Calculations on AgInAu2 in Pmm2 with r²SCAN yield a density of 13.51 g/cm³, a nearest-neighbor distance averaged over all atoms of 2.819 Å, an a of 3.483 Å, a unit-cell parameter b of 3.826 Å, a length of lattice vector c of 5.688 Å and an Au-site bond distance averaged over the first neighbor shell of 3.067 Å. With r²SCAN, we obtain for Cd2Hg4Se5S in Cm a density of 7.006 g/cm³, a nearest-neighbor distance averaged over all atoms of 2.618 Å, an a of 7.498 Å, a unit-cell parameter b of 12.98 Å, a length of lattice vector c of 7.081 Å and a ∠(a, c) of the conventional cell of 90.02 deg. With r²SCAN, we obtain for In4Co in I4/mmm a density of 7.884 g/cm³, a nearest-neighbor distance averaged over all atoms of 2.695 Å, an a of 8.657 Å, a length of lattice vector c of 2.913 Å and a ⟨d⟩ from the In site to its 2 NNs of 2.695 Å. Calculations on TiFeO3 in Amm2 with r²SCAN yield a density of 4.310 g/cm³, a nearest-neighbor distance averaged over all atoms of 1.931 Å, an a of 3.014 Å, a unit-cell parameter b of 3.781 Å, a length of lattice vector c of 10.26 Å and a ⟨d⟩ from the Ti site to its 6 NNs of 1.980 Å. Experiment gives TiFeO3 (ilmenite, R-3) a density of 4.8 g/cm³ (specific gravity). With r²SCAN, we obtain for Sr3Ca3GeO8 in C2/m a density of 4.209 g/cm³, a nearest-neighbor distance averaged over all atoms of 2.213 Å, an a of 9.702 Å, a unit-cell parameter b of 9.721 Å, a length of lattice vector c of 6.813 Å and a ∠(a, c) of the conventional cell of 134.2 deg. Calculations on BeMgSi2As4 in I-42m with r²SCAN yield a density of 3.847 g/cm³, a nearest-neighbor distance averaged over all atoms of 2.325 Å, an a of 5.486 Å, a length of lattice vector c of 11.16 Å and a ⟨d⟩ from the Si site to its 4 NNs of 2.395 Å. Calculations on Cd3Ga3Te2SeI3 in P31m with HSE06+D3 yield a density of 5.313 g/cm³, a nearest-neighbor distance averaged over all atoms of 2.659 Å, an a of 7.053 Å, a length of lattice vector c of 9.149 Å and a Cd-site bond distance averaged over the first neighbor shell of 2.564 Å. With r²SCAN, we obtain for CsLiCdSe2 in I-4m2 a density of 4.725 g/cm³, a nearest-neighbor distance averaged over all atoms of 2.901 Å, an a of 4.407 Å, a length of lattice vector c of 14.85 Å and a ⟨d⟩ from the Se site to its 4 NNs of 2.672 Å. With r²SCAN, we obtain for Zn6TeS4Se in Cm a density of 4.697 g/cm³, a nearest-neighbor distance averaged over all atoms of 2.372 Å, an a of 6.787 Å, a unit-cell parameter b of 11.77 Å, a length of lattice vector c of 6.436 Å and a ∠(a, c) of the conventional cell of 90.00 deg. With r²SCAN, we obtain for CsRbNa2Zr2O6 in Amm2 a density of 4.366 g/cm³, a nearest-neighbor distance averaged over all atoms of 2.227 Å, an a of 5.903 Å, a unit-cell parameter b of 6.088 Å, a length of lattice vector c of 11.49 Å and an average nearest-neighbor distance around Zr (CN = 5) of 2.059 Å. Calculations on LaZrPt2Ge2 in P-3m1 with GGA-PBEsol yield a density of 10.79 g/cm³, a nearest-neighbor distance averaged over all atoms of 2.700 Å, an a of 4.363 Å, a length of lattice vector c of 7.145 Å and a ⟨d⟩ from the Zr site to its 12 NNs of 2.909 Å. Calculations on CdZn4S4Te in R3m with r²SCAN yield a density of 4.664 g/cm³, a nearest-neighbor distance averaged over all atoms of 2.382 Å, an a of 3.979 Å, a length of lattice vector c of 49.07 Å and a ⟨d⟩ from the Cd site to its 4 NNs of 2.511 Å. With r²SCAN, we obtain for TiVGe2Si2 in C2 a density of 5.869 g/cm³, a nearest-neighbor distance averaged over all atoms of 2.535 Å, an a of 4.782 Å, a unit-cell parameter b of 8.316 Å, a length of lattice vector c of 4.890 Å and a ∠(a, c) of the conventional cell of 119.1 deg. Calculations on Mg2AlGaAs2O2 in Pc with r²SCAN yield a density of 4.055 g/cm³, a nearest-neighbor distance averaged over all atoms of 2.066 Å, an a of 5.998 Å, a unit-cell parameter b of 7.144 Å, a length of lattice vector c of 6.252 Å and a ∠(a, c) of the conventional cell of 90.07 deg. With r²SCAN, we obtain for B20 NiSi in P213 (under biaxial strain of -3% in the (001) plane) a density of 6.563 g/cm³, a nearest-neighbor distance averaged over all atoms of 2.330 Å, a minimum first-shell coordination distance d_min of Si of 2.330 Å, a largest Si–ligand distance in the first coordination shell of 2.454 Å and a strain along the (001) plane normal of 4.865 %. As measured, unstrained NiSi (Pnma) has a density of 5.93 g/cm³. Calculations on AgGaSi5 in P4/mmm with r²SCAN yield a density of 4.495 g/cm³, a nearest-neighbor distance averaged over all atoms of 2.559 Å, an a of 3.569 Å, a length of lattice vector c of 9.223 Å and a Si-site bond distance averaged over the first neighbor shell of 2.812 Å. Calculations on Lu2S3 in C2/c with r²SCAN yield a density of 6.204 g/cm³, a nearest-neighbor distance averaged over all atoms of 2.639 Å, an a of 6.767 Å, a unit-cell parameter b of 11.35 Å, a length of lattice vector c of 6.613 Å and a ∠(a, c) of the conventional cell of 109.9 deg. Experiment gives Lu2S3 (corundum, R-3c) a density of 6.26 g/cm³. With r²SCAN, we obtain for Ti4AgSiN2 in P-6m2 a density of 5.726 g/cm³, a nearest-neighbor distance averaged over all atoms of 2.247 Å, an a of 2.988 Å, a length of lattice vector c of 13.33 Å and a ⟨d⟩ from the Ag site to its 12 NNs of 2.948 Å. With r²SCAN, we obtain for Nb2CSb MAX phase in P63/mmc a density of 8.311 g/cm³, a nearest-neighbor distance averaged over all atoms of 2.400 Å, an a of 3.383 Å, a length of lattice vector c of 12.88 Å and a ⟨d⟩ from the Nb site to its 3 NNs of 2.236 Å. As measured, Nb2CSb (P63/mmc) has a = 3.329, c = 13.21 Å (powder, X-ray diffraction). With r²SCAN, we obtain for In3GaN4 in Cm a density of 6.718 g/cm³, a nearest-neighbor distance averaged over all atoms of 2.055 Å, an a of 12.70 Å, a unit-cell parameter b of 3.454 Å, a length of lattice vector c of 5.999 Å and a ∠(a, c) of the conventional cell of 117.9 deg. Calculations on Al6BAs7 in R3m with r²SCAN yield a density of 3.819 g/cm³, a nearest-neighbor distance averaged over all atoms of 2.374 Å, an a of 3.936 Å, a length of lattice vector c of 67.80 Å and an As-site bond distance averaged over the first neighbor shell of 2.413 Å. Calculations on NbMoSSe3 in P3m1 with r2SCAN+D3(BJ) yield a density of 6.161 g/cm³, a nearest-neighbor distance averaged over all atoms of 2.522 Å, an a of 3.344 Å, a length of lattice vector c of 12.75 Å and a ⟨d⟩ from the Nb site to its 6 NNs of 2.573 Å. With HSE, we obtain for BaSrZnAsSb in Pm a density of 4.829 g/cm³, a nearest-neighbor distance averaged over all atoms of 2.733 Å, an a of 7.819 Å, a unit-cell parameter b of 4.553 Å, a length of lattice vector c of 9.806 Å and a ∠(a, c) of the conventional cell of 106.4 deg. Calculations on W5AlN6 in P3m1 with GGA-PBEsol yield a density of 12.53 g/cm³, a nearest-neighbor distance averaged over all atoms of 1.943 Å, an a of 2.925 Å, a length of lattice vector c of 18.43 Å and a ⟨d⟩ from the Al site to its 4 NNs of 1.835 Å.